With r2SCAN, we obtain for SrPdTl (space group No. 189) (remark: without LO-TO splitting) a highest zone-center phonon frequency of 133 cm-1. Calculations on SrMg6Al2 (space group No. 123) (-0.75% biaxial strain in the (001) plane) with rSCAN yield an energy relative to the unstrained cell of 0.535 meV/atom and a mean in-plane stress, positive in tension of -0.461 GPa. Calculations on C26H8Br2F14N2O4 (space group No. 2) with rVV10 yield a shear modulus (Hill average) of 4.10 GPa, a Young's modulus (Hill average) of 11.24 GPa and a Poisson's ratio (Hill average) of 0.370. Calculations on N-Nb2O5 (-1.5% biaxial strain in the (100) plane) with r2SCAN yield a volume of 13.9 Å³/atom. In experiments on unstrained Nb2O5 (C2/c), the volume is 11.91 Å³/atom (diffraction). Calculations on Ag2CdGeS3Se (space group No. 8) with HSE06 yield a volume of 24.0 Å³/atom. With MEAM (force field), we obtain for bcc Pb (+0.5% uniaxial strain along [001]) a volume of 27.7 Å³/atom. When unstrained Pb (Fm-3m) is measured, the volume is 30.33 Å³/atom (diffraction). Calculations on TlCrO2Cl2 (space group No. 25) (spins ferromagnetic) with rVV10 yield a net magnetic moment of 0.50 μB/atom. Calculations on Ca2GeS4 (space group No. 11) (+1.2% uniaxial strain along [001]) with r2SCAN yield an energy relative to the unstrained cell of 0.625 meV/atom and a uniaxial stress, positive in tension of 0.829 GPa. Calculations on Pd3In (space group No. 221) with WC yield a volume of 15.8 Å³/atom. With rVV10, we obtain for VSn3S4Te4 (space group No. 156) a net magnetic moment of 0.10 μB/atom. With r2SCAN, we obtain for ordered Sn1.5Si1.5P4 (space group No. 6) a mean distance from the P site to its first shell of neighbours of 2.318 Å. Calculations on Ga4BAs2Sb3 (space group No. 44) with SevenNet-0+D3(BJ) (machine-learned potential) yield a lowest optical phonon at the zone centre (negative if imaginary) of 40.79 cm⁻¹. With PBEsol, we obtain for Mg2ZrSnO6 (space group No. 146) a static dielectric constant of 14.7. Calculations on V3Re3Sb2 (space group No. 155) with SevenNet-l3i5 (machine-learned potential) yield a formation energy of 0.05 eV/atom. With PBEsol, we obtain for ScBiSe3 (space group No. 11) a hole mass (harmonic mean over directions) of 0.463 m_e, a shear modulus (Hill average) of 14.14 GPa, a Young's modulus (Hill average) of 36.34 GPa, a Poisson's ratio (Hill average) of 0.285 and a longitudinal speed of sound in a polycrystal of 2.797 km/s. Calculations on TaCo5 (space group No. 65) (no spin) with GAM yield a calculated band gap of 0.00 eV. Calculations on ordered Ti0.75Hf0.25C (space group No. 65) with GFN1-xTB (tight binding) yield a shear modulus (Hill average) of 133.4 GPa, a Young's modulus (Hill average) of 336.2 GPa, a Poisson's ratio (Hill average) of 0.260, a longitudinal speed of sound in a polycrystal of 7.438 km/s, a transverse speed of sound in a polycrystal of 4.237 km/s and an elastic Debye temperature of 643.7 K. With LDA, we obtain for CuMn2InS4 (space group No. 121) (on the lattice of CuMn2InSe4) a largest spin moment on one atom of 4.668 μB. Calculations on MgFePd6 (space group No. 123) (+2% biaxial strain in the (001) plane) with PBEsol yield a density of states within about 0.2 eV of the Fermi level of 0.886 states/eV per atom, a spin polarisation near the Fermi level of -8.96 %, a largest spin moment on one atom of 3.196 μB, a magnetocrystalline anisotropy (positive for an easy axis) of -0.021 meV/atom, a magnetocrystalline anisotropy per volume (positive for an easy axis) of -0.228 MJ/m³ and an orbital moment of the most magnetic element of 0.058 μB. With PBEsol, we obtain for Fe2CoNi5 (space group No. 47) (-1.2% uniaxial strain along [001]) a lattice constant a of 3.486 Å, a lattice constant b of 3.538 Å, a lattice constant c of 6.839 Å, a density of 9.136 g/cm³, a mean distance to the nearest neighbour of 2.438 Å and a shortest distance from Co to its first shell of neighbours of 2.429 Å. With LDA, we obtain for Zr2B3 (space group Cmcm) a density of states within about 0.2 eV of the Fermi level of 0.398 states/eV per atom. With MACE-MPA-0+D3(BJ) (machine-learned potential), we obtain for BeMg3SeTe3 (space group No. 38) a shear modulus (Hill average) of 16.66 GPa, a Young's modulus (Hill average) of 45.33 GPa, a Poisson's ratio (Hill average) of 0.360, a longitudinal speed of sound in a polycrystal of 4.368 km/s, a transverse speed of sound in a polycrystal of 2.041 km/s and an elastic Debye temperature of 224.7 K. With MACE-MPA-0 (machine-learned potential), we obtain for Nb4W2CoAl (space group R-3m) (remark: without LO-TO splitting) a highest zone-center phonon frequency of 319 cm-1. Calculations on Ba3Ni2O5 (space group No. 71) with PBEsol yield a net magnetic moment of 0.07 μB/atom.